Calculated properties

| compound | space group | system | method | volume [Å³ per atom] | measured |
|---|---|---|---|---|---|
| KIrTe2 | P-3m1 | - | r2SCANh | 28.0 | - |
| SrI2 | P-62m | - | DFT-PBEsol | 36.3 | SrI2 (Pbca): volume = 41.18 Å³/atom (diffraction) |
| Y2Cu2Te | P-6m2 | - | DFT-PBEsol | 22.4 | - |
| tetragonal Ba2ZrSnO6 | I4/m, tetragonal | - | rigid-ion Morse (force field) | 14.4 | - |
| hexagonal MoN | P63/mmc, hexagonal | uniaxial strain ε = +1% along [0001] | DFT-PBEsol | 9.9 | unstrained MoN (P63mc): volume = 10.01 Å³/atom (diffraction) |
| tetragonal SrPdZnAl2 | I4mm, tetragonal | - | r2SCAN-L | 20.4 | - |
| cubic ReO3 | - | - | SOGGA | 13.3 | volume = 13.02 Å³/atom (diffraction) |
| hexagonal Sr2PdAlGa2 | P-6m2, hexagonal | - | DFT-HSE06 | 25.6 | - |
| tetragonal CoIrPt8 | P4/m, tetragonal | - | OFR2 | 14.7 | - |
| rhombohedral Zn5S2Se2Te | R3m, rhombohedral | biaxial ε∥ = -1.5%, (10-10) plane | SG4 | 21.7 | - |
| tetragonal NbSiBi | P4/nmm, tetragonal | - | PET-MAD-S 1.6 (machine-learned potential) | 19.6 | - |
| tetragonal Ba2SrNSb | P4/mmm, tetragonal | - | DFT-PBEsol | 30.5 | - |
| tetragonal Ga2AlN3 | I-4m2, tetragonal | at a pressure of 7.5 GPa | DFT-r2SCAN | 10.7 | - |
| tetragonal CsNaPdH2 | I4mm, tetragonal | - | r2SCAN+D3(BJ)-ATM | 21.8 | - |
| triclinic RbMgAsBr3Cl3 | P1, triclinic | - | r2SCAN+SOC | 32.3 | - |
| La6As3P | Cm | +1.5% uniaxial strain along [100] | rev-vdW-DF2 | 33.3 | - |
| orthorhombic ZnNi2V2O8 | Cmce, orthorhombic | - | MACE-MPA-0 (machine-learned potential) | 11.4 | - |
| cubic PdPtSb | F-43m, cubic | - | DFT-PBEsol | 19.5 | - |
| tetragonal AuCuAl2Se4 | I-4, tetragonal | - | SevenNet-0 (machine-learned potential) | 23.7 | - |
| BaCaLi2Zn2 | P-3m1 | - | r2SCAN+SOC | 27.5 | - |
| monoclinic Ga3AlN3As | Pm, monoclinic | - | DFT-HSE06 | 13.5 | - |
| monoclinic CdHgSe2 | Cm, monoclinic | - | Stillinger-Weber (force field) | 27.9 | - |
| tetragonal Ta3NbMo2 | P4/mmm, tetragonal | - | DFT-r2SCAN | 17.1 | - |
| trigonal Cs2LiAlH6 | P-3m1, trigonal | - | DFT-PBEsol | 15.5 | - |